Simulation summary

r2SCAN run on cubic intermetallic Li₃In (space group No. 225), Cd_Li defect (next to 8 Li), sublattice concentration 1/24 finished: N(E) within ~0.4 eV of EF = 0.352 states/eV per atom
PBEsol run on In2O3, (0001) film, about 10 Å thick, with Y for the outermost In finished: mean nearest-neighbour (NN) spacing = 2.104 Å, separation of the outermost nuclei along the surface normal = 8.316 Å, separation between a replacement atom and the closest atom in the rest of the thin film = 2.053 Å
r2SCAN run on GeSiCSn (space group P63mc), neutral Si-on-Sn antisite, 32-atom cell finished: mean outward relaxation of the nearest neighbours around the defect = -0.208 Å, largest host-atom relaxation distance = 0.209 Å
r2SCAN run on fcc cobalt finished: N(E) within ~0.4 eV of EF = 0.740 states/eV per atom, spin polarisation near the Fermi level = -65.41 %, maximum atom-resolved spin moment = 1.944 μB [experimental value: Co (cubic close-packed (fcc), nanocrystalline, Fm-3m): ordered moment = 1.8 μB (film, 21.6 nm, for Co, 300 K, SQUID magnetometry)]
PBE+D3(BJ) run on orthorhombic H₃OF (space group No. 62), ultrathin sheet, 1-layer slab finished: ΔHf = -1.34 eV atom⁻¹
MACE-MPA-0 (machine-learned potential) run on GaAs (space group P-3m1), neutral Ga vacancy, 36-atom cell, As-rich finished: formation energy = 1.11 eV
PBE run on tetragonal intermetallic HfPdBi (space group No. 107), Bi_Hf⁰ defect, 27 atoms per supercell finished: N(E) within ~0.4 eV of EF = 0.586 states/eV per atom
MACE-MPA-0 (machine-learned potential) run on orthorhombic MoW₃GeSi₇ (space group No. 38), Mo_W⁰ defect (next to 10 Si), 24-atom cell, μi = μi(pure element) finished: formation energy = -0.44 eV
PET-OMAD-S (machine-learned potential) run on cubic intermetallic WAl₁₂(001) slab (space group No. 204), thickness t = 7.5 Å finished: surface energy per unit area = 1.28 J/m²
PET-OMat-S+D3(BJ) (machine-learned potential) run on trigonal AlGaAsSb (space group No. 156) finished: ΔHf = -0.18 eV atom⁻¹
PBEsol run on orthorhombic chromium manganese oxide CrMnO₄ (space group No. 65), V_Mn⁰ defect, 24-atom cell, μi = μi(pure element) finished: formation energy = 6.33 eV
SevenNet-0 (machine-learned potential) run on cubic intermetallic Fe₃Mo (space group No. 225) finished: modulus of rigidity (Hill average) = 55.10 GPa, E_Hill = 151.4 GPa, highest Γ-point phonon frequency of the simulation cell = 251.2 cm-1, mixing enthalpy (reference states: Mo and Fe, both in space group Im-3m) = -13.58 meV atom⁻¹, Poisson's ratio (Voigt–Reuss–Hill average) = 0.374
PBE run on FeSbO4 (space group I41md), (110) surface, 4.7 Å film finished: work function φ = 6.58 eV
PET-OMat-S (machine-learned potential) run on monoclinic ordered Sc₀.₅In₀.₅N(010) slab (space group No. 12), thickness t = 4.8 Å finished: surface energy per unit area = 2.09 J/m²
MACE-MPA-0 (machine-learned potential) run on hexagonal ordered Sr₀.₅Ca₀.₅Mg₂ (space group No. 186) finished: ΔHf = -0.11 eV atom⁻¹
PBEsol run on tetragonal Fe₂BaPAs (space group No. 107) finished: ΔHf = -0.74 eV atom⁻¹
LDA run on InSbSeTe2 (space group R3m), sheet, 3 layers finished: cleavage energy Ecl = 0.40 J/m²
MEAM (force field) run on trigonal intermetallic Co₂Pd(11-20) slab (space group No. 164), thickness t = 3.9 Å finished: surface energy per unit area = 2.05 J/m²
r2SCAN run on orthorhombic hafnium tantalum niobium carbide HfTaNb₂C₄ (space group No. 65), O_C defect (next to 2 Hf, 2 Nb and 2 Ta), 25% O-doped finished: lattice parameter along the a axis = 6.358 Å, cell parameter along the b axis = 9.110 Å, unit cell dimension c = 3.180 Å, average distance from the dopant site to its 6 nearest neighbors = 2.358 Å, volumetric strain based on volume per atom = 0.262 %
rigid-ion Morse (force field) run on rhombohedral ordered Mg₀.₂₅Zn₀.₇₅O(11-20) slab (space group No. 160), thickness t = 6.4 Å finished: surface energy per unit area = 1.28 J/m²
PBEsol run on rhombohedral KCsSBr₃I₃ (space group No. 160) finished: mh* (harmonic average over directions) = 0.833 m_e
PBE run on AlBAs2 (space group P-4m2), neutral B vacancy, 32-atom cell (remark: doubtful: the moment doesn't fit the electron count, so bands are partly filled on this k-mesh) finished: net spin magnetization integrated over the cell = 0.774 μB, maximum atom-resolved spin moment = 0.043 μB
SevenNet-0 (machine-learned potential) run on trigonal hafnium tantalum carbide HfTa₂C₃ (space group No. 164) finished: average volume per atom = 11.6 Å³/atom
PET-MAD-S 1.6 (machine-learned potential) run on CuPt-type In₀.₅Ga₀.₅P finished: ΔHf = -0.41 eV atom⁻¹
LDA run on tetragonal intermetallic MnFeNi₂ (space group No. 119) (remark: not the ground state; doubtful: it includes the strain energy of another functional's geometry) finished: ΔHf = 0.02 eV atom⁻¹
r2SCAN run on Ru3Al (space group Fm-3m), neutral Ru vacancy (next to 4 Al and 4 Ru), 32-atom cell, Al-rich (remark: doubtful: it includes the strain energy of another functional's geometry) finished: formation energy = 0.09 eV
MACE-MPA-0 (machine-learned potential) run on orthorhombic intermetallic Fe₃Co₂Ni (space group No. 65) (remark: doubtful: it relaxed to a cell whose proportions differ from the given one's by over 8%) finished: modulus of rigidity (Hill average) = 80.03 GPa, E_Hill = 210.9 GPa, Poisson's ratio (Voigt–Reuss–Hill average) = 0.318, longitudinal wave speed cL in a polycrystal = 6.063 km/s, polycrystalline shear wave velocity = 3.134 km/s, Debye temperature derived from elastic moduli = 460.3 K
PBE run on full-Heusler CrCo₂Si finished: N(E) within ~0.4 eV of EF = 0.613 states/eV per atom, maximum atom-resolved spin moment = 1.937 μB
PBEsol run on trigonal barium strontium silicide Ba₂SrSi₆(11-20) slab (space group No. 164), thickness t = 6.0 Å finished: surface energy per unit area = 0.70 J/m²
PBEsol run on Si2GeSn (space group R3m), (11-20) surface, 6.2 Å film, hydrogen-capped (remark: doubtful: it includes the strain energy of another functional's geometry) finished: surface energy referenced to the bulk and molecular H₂ = 0.164 J/m²
LDA run on GaAl2As3 (space group Immm) finished: average volume per atom = 18.0 Å³/atom
r2SCAN run on tetragonal silver indium gallium selenide Ag₂InGaSe₄(100) slab (space group No. 82), thickness t = 15.0 Å finished: surface energy per unit area = 0.61 J/m²